Computed values

With PBE, we obtain for N-phase NaNbO3 (remark: doubtful: it includes the strain energy of another functional's geometry) an E_f of -2.53 eV/atom. In experiments on NaNbO3 (Pbcm), the formation enthalpy is -1315.9 kJ/mol (298 K).

Calculations on Ta4NbC5 (R-3m) (-2% uniaxial strain along [0001]) with PBE yield a lattice parameter a of 3.185 Å, a lattice parameter c of 38.01 Å, a density ρ of 13.07 g/cc, a mean NN distance of 2.230 Å, a shortest Ta–neighbor distance in the first coordination shell of 2.222 Å and a longest center-to-vertex distance in the Ta coordination polyhedron of 2.236 Å.

With PET-OMAD-S (machine-learned potential), we obtain for cubic HgTe (F-43m, cubic) (on the lattice of CdTe) (remark: without LO-TO splitting) a highest phonon wavenumber at q = 0 (without LO–TO splitting) of 112 cm^-1. In experiments on HgTe (zinc blende, F-43m), the highest zone-centre phonon is 116 cm⁻¹ (film, 1.5 K, resonant Raman scattering).

With vdW-DF, we obtain for M-YTaO4 an E_f of -3.54 eV/atom. Measurements on YTaO4 (C2/c) find a formation enthalpy of -2067 kJ/mol (powder, 298 K, oxide melt solution calorimetry).

With r2SCAN+D3(BJ), we obtain for wurtzite AlAs a lowest q = 0 optical phonon frequency ν_opt (minus sign if imaginary) of 75.29 cm^-1 and an average high-frequency dielectric constant of 8.162. Experiment gives AlAs (zinc-blende, F-43m) an electronic permittivity of 8.2.

With PBEsol, we obtain for orthorhombic PdSeS (Pca21, orthorhombic) a volume of 19.8 A^3/atom.

Calculations on hexagonal Lu2GaScS6 (P-6m2, hexagonal) with LDA yield a lowest q = 0 optical phonon frequency ν_opt (minus sign if imaginary) of -122.2 cm^-1.

With PET-OMAD-S (machine-learned potential), we obtain for orthorhombic In2GaAl4N7 (Imm2, orthorhombic) a Hill shear modulus of 85.05 GPa, a modulus of elasticity (Hill average) of 219.1 GPa, a polycrystalline Poisson's ratio ν (Hill average) of 0.288, a hardness (Vickers, empirical estimate) of 12.84 GPa, a polycrystalline P-wave velocity of 7.529 km/s and a transverse elastic wave velocity in the polycrystal of 4.110 km/s.